First-principles data

Compound; Symmetry; Case; Method; Remark; Result; experiment
MgO8Si2Zn3; Imm2; neutral Zn vacancy (4-fold site), 28-atom cell; DD-r2SCANH; -; "calculated largest gap near EF 3.541 eV; calculated occupied-unoccupied gap 0.000 eV; total spin moment per cell 2 μ_B; maximum site-projected spin moment 0.441 μ_B"; -
Ca2MnSnSe4 (calcium manganese tin selenide); P2/m; neutral Se vacancy (next to 3 Ca, 1 Mn and 2 Sn), 32-atom cell; r2SCAN meta-GGA; doubtful; calculated largest gap near EF 0.574 eV; -
Cu3PSe4; Pmn21; B-on-Cu substitution (site 2 of 2), 16.7% B; HSE06 hybrid DFT; doubtful; calculated largest gap near EF 0.808 eV; undoped Cu3PSe4 (Pmn21): band gap = 1.35 eV (optical band gap)
ferroelectric LiNbO3; -; Pt-on-Li substitution, 1 in 14; DFT (PBEsol); -; "calculated largest gap near EF 1.213 eV; calculated occupied-unoccupied gap 0.000 eV"; undoped LiNbO3 (R3c): band gap = 3.76 eV (powder, diffuse reflectance)
pseudowollastonite-type O3SiSr; -; Ga-on-Si substitution (site 2 of 2), 1 in 6; DD-RSH-CAM; -; "calculated largest gap near EF 4.315 eV; calculated occupied-unoccupied gap 3.747 eV; total spin moment per cell 1 μ_B; maximum site-projected spin moment 0.792 μ_B"; -
HfSe3 (hafnium selenide); P21/m; Ru-on-Hf substitution, 1 in 8; HSE06 hybrid DFT; -; "calculated largest gap near EF 0.984 eV; calculated occupied-unoccupied gap 0.984 eV"; undoped HfSe3 (ZrSe3 type, P21/m): optical gap = 1.02 eV (diffuse reflectance spectroscopy)
Ge2O3; -; atomically thin sheet; HSE06 hybrid DFT; -; "calculated largest gap near EF 5.009 eV; calculated occupied-unoccupied gap 5.009 eV"; -
KO8S2V; C2/m; neutral O vacancy (site 1 of 3), 36-atom cell; HSE06 hybrid DFT; doubtful; calculated largest gap near EF 2.803 eV; -